DFT results

When B incorporated on the Ge sublattice in C3 Ge1 Si4 in P$\bar{4}$3m, #215 (1 out of 4) is calculated with GGA-PBE (remark: doubtful), the mean density of states in a window of roughly ±0.4 eV centred on E$_F$ is 0.174 states/eV per atom.
We ran DFT-LDA on a neutral S-on-Sn antisite (site 1 of 2) in S1 Se1 Sn1 in R3m, #160 (24-site supercell) and found that its theoretical largest eigenvalue gap in the neighborhood of the Fermi level is 0.295 eV and its theoretical ε(lowest unoccupied) − ε(highest occupied) is 0.295 eV. As measured, S1 Se1 Sn1 (alloy, P-3m1) has a band gap of 1.59 eV (nanostructure, diffuse reflectance).
When the (10-10) surface of lonsdaleite (C) in P63/mmc (4.4 Å film, hydrogen-capped) is calculated with PET-OMat-S (machine-learned potential), the surface formation energy with respect to the bulk and H$_2$ molecules is -0.857 J/m².
When C14 TaCo$_2$ is calculated with EAM (force field), the volume is 13.0 Å^3/atom. Measurements on TaCo2 (Fd-3m) find a volume of 12.59 Å³/atom (diffraction).
We ran BLYP on Ba1 S3 Ti1 in Pm$\bar{3}$m, #221 and found that its volume is 24.0 Å^3/atom. In experiments on Ba1 S3 Ti1 (P63/mmc), the volume is 22.92 Å³/atom (diffraction).
When a two-dimensional structure of Au1 I4 Li1 in P2$_1$/c, #14 (2L) is calculated with PBE+D3(BJ), the average electron effective mass is 1.55 m_e.
When a (110)-oriented surface of tiemannite (HgSe) (thickness t = 6.7 Å) is calculated with HSE, the theoretical E$_g$^dir is 1.383 eV. In the lab, bulk HgSe (F-43m) shows a band gap of 0.0 eV (zero-gap material).
We ran r²SCAN on Al substituting for Ga (site 3 of 5) in In3Ga5N8 in P3m1 (1 in 15) and found that its lattice constant a is 3.313 Å, its lattice parameter c is 21.75 Å, its mean dopant-site bond length (CN = 4) is 1.931 Å and its change in average atomic volume is -0.370 %.